| formula | symmetry | system | method | remark | result | experiment |
|---|---|---|---|---|---|---|
| W6Mo3Cr3C7N5 | P1 | +0.5% biaxial strain in the (001) plane | HSE06 hybrid DFT | - | density of states within about 0.4 eV of the Fermi level 0.263 states/eV per atom; energy relative to the unstrained cell 1.193 meV/atom; mean in-plane stress, positive in tension 4.043 GPa | - |
| monoclinic Cu2CdSnS3Se | Cc, monoclinic | - | DFT (PBEsol) | - | density of states within about 0.4 eV of the Fermi level 0.325 states/eV per atom; energy relative to the Cm order with 67% unlike pairs 69.42 meV/atom | - |
| tetragonal TiIr2 | I41/amd, tetragonal | on the lattice of TiCo2 | r2SCAN meta-GGA | doubtful: a control may not isolate what it is meant to, or may not be quite as described | density of states within about 0.4 eV of the Fermi level 0.462 states/eV per atom | - |
| orthorhombic Mn3Sn2 | Pnma, orthorhombic | -2.25% biaxial strain in the (001) plane | HSE06 hybrid DFT | - | density of states within about 0.4 eV of the Fermi level 0.370 states/eV per atom; spin polarisation near the Fermi level -12.94 %; largest spin moment on one atom 4.304 μB | unstrained Mn3Sn2 (Pnma): ordered moment = 2.3 μB (powder, for Mn, neutron diffraction at low temperature) |
| Sr2Mn3Bi2O2 | I4/mmm | spins alternating (100) planes | DFT (PBEsol) | - | density of states within about 0.4 eV of the Fermi level 0.442 states/eV per atom; largest spin moment on one atom 3.951 μB; energy relative to the ferromagnetic start -182.9 meV per Mn atom | - |
| Cu4Co3IrTe8 | R-3m | - | r2SCAN meta-GGA | - | density of states within about 0.4 eV of the Fermi level 0.296 states/eV per atom | - |
| Cu12Si5 | R32 | - | WC | - | density of states within about 0.4 eV of the Fermi level 0.291 states/eV per atom | - |
| La3Rh2ZnGa2 | Cm | - | DFT (PBEsol) | - | density of states within about 0.4 eV of the Fermi level 0.772 states/eV per atom; energy relative to the Amm2 order 0.240 meV/atom | - |
| TaNbCo4 | P-3m1 | - | AM05 | - | density of states within about 0.4 eV of the Fermi level 1.452 states/eV per atom; spin polarisation near the Fermi level -3.44 %; largest spin moment on one atom 0.244 μB | - |
| trigonal CuPdAu7 | P-31m, trigonal | - | TM | - | density of states within about 0.4 eV of the Fermi level 0.353 states/eV per atom | - |
| Fe4ZnGa | C2/m | spins up-up-down | LDA (VWN) | - | density of states within about 0.4 eV of the Fermi level 1.009 states/eV per atom; spin polarisation near the Fermi level 6.38 %; largest spin moment on one atom 2.059 μB; energy relative to the parallel start 129.2 meV per Fe atom | - |
| rhombohedral ZnRhF6 | R-3, rhombohedral | - | optPBE-vdW | - | density of states within about 0.4 eV of the Fermi level 0.625 states/eV per atom; spin polarisation near the Fermi level -55.82 %; largest spin moment on one atom 0.651 μB | - |
| cubic U3ReO12 | Im-3m, cubic | - | HSE06 hybrid DFT | doubtful | density of states within about 0.4 eV of the Fermi level 0.214 states/eV per atom; spin polarisation near the Fermi level 84.59 % | - |
| monoclinic HfMo2VN4 | Cm, monoclinic | - | DFT (PBEsol) | doubtful: the cells may differ in a second way, such as a distortion that only some of them made, so their differences needn't come from the stated change | density of states within about 0.4 eV of the Fermi level 0.416 states/eV per atom | - |
| tetragonal YMn2Co2 | I4/mmm, tetragonal | -1% biaxial strain in the (110) plane | r2SCAN meta-GGA | doubtful | density of states within about 0.4 eV of the Fermi level 0.570 states/eV per atom; largest spin moment on one atom 3.403 μB; energy relative to the unstrained cell 2.163 meV/atom; mean in-plane stress, positive in tension -2.208 GPa | - |
| triclinic Pt4PdCo7 | P-1, triclinic | - | r2SCAN meta-GGA | - | density of states within about 0.4 eV of the Fermi level 0.905 states/eV per atom; spin polarisation near the Fermi level -69.51 %; largest spin moment on one atom 2.030 μB | - |
| Ta5CoRu5Pt | Imm2 | +2.25% shear strain between [010] and [001] | HSE06 hybrid DFT | - | density of states within about 0.4 eV of the Fermi level 0.481 states/eV per atom | - |
| monoclinic Co3PtSe4S4 | C2/m, monoclinic | - | rVV10 | - | density of states within about 0.4 eV of the Fermi level 0.718 states/eV per atom | - |
| cubic ScPd3 | Pm-3m, cubic | on the lattice of CmPd3 | HSE12s | - | density of states within about 0.4 eV of the Fermi level 0.332 states/eV per atom | - |
| orthorhombic Ta2WVS8 | Imm2, orthorhombic | - | rev-vdW-DF2 | - | density of states within about 0.4 eV of the Fermi level 0.567 states/eV per atom | - |
| WCo2Rh | I4/mmm | at 5 GPa | DFT (PBEsol) | - | density of states within about 0.4 eV of the Fermi level 1.466 states/eV per atom; largest spin moment on one atom 0.588 μB | - |
| monoclinic Sn2Sb3O10 | C2/m, monoclinic | - | DFT-LDA | - | density of states within about 0.4 eV of the Fermi level 0.193 states/eV per atom | - |
| monoclinic SnSi6C3Ge4 | Cm, monoclinic | +0.75% uniaxial strain along [100] | r2SCAN meta-GGA | - | density of states within about 0.4 eV of the Fermi level 0.162 states/eV per atom | - |
| orthorhombic Ta3MoSe8 | Imm2, orthorhombic | +1% uniaxial strain along [100] | r²SCAN+rVV10 | - | density of states within about 0.4 eV of the Fermi level 0.559 states/eV per atom | - |